Calculated properties

r2SCAN with independent particles and HSE06's gap predicts that BiTaO4 (space group Pnna) (on the r2SCAN structure) has an ε∞ of 4.96.
r2SCAN+D4 gives Bi7O5F11 (space group C2) a formation energy of -2.24 eV per atom.
r2SCAN+D4 gives LiYF4 (space group I41/a) (remark: the highest of several in any direction) a longitudinal optical phonon frequency at the Γ point of 592 1/cm.
Measurements on FeSe (P4/nmm) find a formation enthalpy of -75.3 kJ/mol (298 K). BEEF-vdW gives beta-FeSe (space group P4/nmm) a formation energy of -0.28 eV per atom.
HSE gives MnBr2 (space group P-3m1) a volume per atom of 31.4 A^3/atom.
When Pt (Fm-3m) is measured, the bulk modulus is 278.3 GPa (fcc). optB88-vdW gives Pt (space group Fm-3m) an incompressibility of 246 GPa.
In experiments on RhGa (Pm-3m), the volume is 13.55 Å³/atom (diffraction). HSE predicts that CsCl-type RhGa has a volume per atom of 13.5 A^3/atom.
In experiments on BaCu2GeS4 (P3121), the band gap is 2.47 eV (powder). B3LYP gives BaCu2GeS4 (space group P3121) a theoretical minimum direct band gap of 2.52 eV.
As measured, ZrB2 (P6/mmm) has a = 3.17, c = 3.53 Å. HSEsol gives AlB2-type zirconium diboride an a of 3.148 angstrom and a lattice parameter c of 3.503 angstrom.
BEEF-vdW, with its ensemble's spread gives B20 RuGe (space group P213) a formation energy of -0.24 eV per atom.
In the lab, Ba (Im-3m) shows a C44 of 9.5 GPa (300 K, inelastic neutron scattering). revPBE+D3 predicts that Ba (space group Im-3m) has a single-crystal elastic constant C33 of 11.9 GPa, a single-crystal elastic constant C44 of 10.8 GPa and a single-crystal elastic constant C66 of 10.8 GPa.
Experiment gives CsGeB3O7 (Pna21) a band gap of 5.76 eV. LC-ωPBE predicts that CsGeB3O7 (space group Pna21) (on the r2SCAN structure) has a theoretical band gap Eg of 12.48 eV.
r2SCAN+D3 predicts that Cu3CdTi4O12 (copper cadmium titanium oxide) (space group Im-3) has a theoretical band gap Eg of 1.22 eV.
In experiments on Na2SO4 (Fddd), the volume is 12.67 Å³/atom (diffraction). r2SCAN+D3 predicts that thenardite (sodium sulfate) (space group Fddd) has a volume per atom of 12.2 A^3/atom.
Experimentally, LiH (Fm-3m) has a = 4.083 Å (298 K, X-ray diffraction). r2SCAN0 predicts that lithium hydride (space group Fm-3m) has an a of 3.993 angstrom.
PBE+D3 predicts that Ru2VGe (ruthenium vanadium germanide) (space group Fm-3m) has a formation energy of -0.39 eV per atom.